Calculated properties

Experimentally, unstrained Ni (fcc, Fm-3m) has a saturation moment per atom of 0.604 μB. With PBEsol, we obtain for hcp nickel (P63/mmc, No. 194) (-0.8% [1-100] uniaxial strain) a magnetic moment per atom of 0.64 μ_B/atom.

Calculations on the hafnium zirconium tin selenide HfZrSnSe6 (P3m1, No. 156) with SevenNet-0 (machine-learned potential) yield a bulk elastic modulus of 61 GPa.

Calculations on intermetallic Li3Ga (Fm-3m, No. 225) with PBE yield a theoretical E_gap of 0.00 eV.

Calculations on Ca3SiSe (P3m1, No. 156) with PET-OMat-S (machine-learned potential) yield a min. optical phonon freq. at Γ (imag. as negative) of 71.51 1/cm.

Calculations on the cadmium zinc telluride CdZn2Te3 (Cm, No. 8) (44% unlike-species pairs, Cm ordering) with PBE yield an average volume per atom of 31.7 Å^3/atom.

With PBE, we obtain for CaCl2-type calcium dibromide (Pnnm, No. 58) (-0.5% [010] uniaxial strain) (remark: doubtful) a directional harmonic mean hole mass ⟨1/m_h*⟩⁻¹ of 0.903 m_e.

Calculations on the gold bismuth bromide AuBiBr4 (Cmmm, No. 65) with PET-MAD-S 1.6+D3(BJ) (machine-learned potential) yield a min. optical phonon freq. at Γ (imag. as negative) of -48.36 1/cm.

Calculations on HfSn3O8 (C222) (-2.25% biaxial strain in the (001) plane) with PBE0@PBE yield a theoretical E_gap of 5.07 eV.

Calculations on a two-dimensional structure of In2SeS (both in-plane lattice constants changed by +2.4%) with PBEsol yield a strain energy per atom of 7.343 meV per atom and an average in-plane stress (tensile positive) of 1.660 N/m.

Calculations on gallium orthotantalate (I41/amd, No. 141) with PBEsol yield a Hill shear modulus of 83.50 GPa, a Hill-averaged Young's modulus of 225.3 GPa, an elastic stiffness constant C11 of 446.3 GPa, an elastic stiffness constant C12 of 110.9 GPa and an elastic stiffness constant C13 of 156.9 GPa.

With SevenNet-l3i5 (machine-learned potential), we obtain for intermetallic AuNi2Sn (Ama2, No. 40) an average volume per atom of 15.3 Å^3/atom.

Calculations on rutile WO2 (P42/mnm) with PET-MAD-S 1.6 (machine-learned potential) yield a Hill shear modulus of 152.2 GPa, a Hill-averaged Young's modulus of 385.5 GPa, an elastic stiffness constant C11 of 420.5 GPa, an elastic stiffness constant C12 of 325.4 GPa, an elastic stiffness constant C13 of 126.9 GPa and an elastic stiffness constant C33 of 493.9 GPa.

Calculations on GST-124 (R3m, No. 160) with rVV10 yield a ΔE relative to I-4m2 of -116.9 meV per atom.

With HSEsol, we obtain for the barium titanium tin oxide Ba2TiSnO6 (P4/mmm, No. 123) (cell parameters taken from Sr2TiSnO6) a theoretical min. direct gap of 3.569 eV.

Calculations on Nd2MnO4 (Fmmm) (on the lattice of Nd2CoO4) with PBEsol yield an avg. NN distance r_NN of 2.053 Å and an average Mn-site bond length (4 nearest neighbors) of 1.854 Å.

With vdW-DF-cx, we obtain for intermetallic LiCdBi (F-43m, No. 216) a Poisson's ratio (Voigt–Reuss–Hill average) of 0.343, a longitudinal wave velocity of the polycrystalline aggregate of 2.775 km/s, a polycrystalline transverse sound velocity of 1.355 km/s and a Debye temperature from elastic wave velocities of 152.3 K.

With PBEsol, we obtain for the aluminum carbide Al6C5 (C2/m, No. 12) an E_f of 0.27 eV/atom.

When unstrained VRu (Pm-3m) is measured, the volume is 13.37 Å³/atom (diffraction). With PBE, we obtain for CsCl-type VRu (ε_biax = -2% in the (001) plane) an average volume per atom of 13.5 Å^3/atom.

With MACE-MPA-0 (machine-learned potential), we obtain for Ga3AlN2P2 (P3m1, No. 156) an E_f of -0.44 eV/atom.

In experiments on InP (P63mc), the band gap is 1.42 eV (nanostructure, 300 K, photoluminescence). With HSE06@PBE, we obtain for wurtzite indium monophosphide (P63mc, No. 186) a theoretical min. direct gap of 1.311 eV.

Calculations on GaB2N2As (P3m1) (on the lattice of GaB2N2P) with LDA yield a theoretical E_gap of 0.00 eV.

With r²SCAN, we obtain for Hf2Ta3NbC6 (Pm) (-3% biaxial strain in the (001) plane) a theoretical E_gap of 0.00 eV.

With WC, we obtain for L11 NiCu an E_f of 0.02 eV/atom.

Calculations on Na2NiTiO4 (P2/m) (-0.75% biaxial strain in the (100) plane) with PBE yield a maximum distance from Ti to its first-shell neighbors of 2.023 Å and an out-of-plane strain normal to (100) of 0.550 %.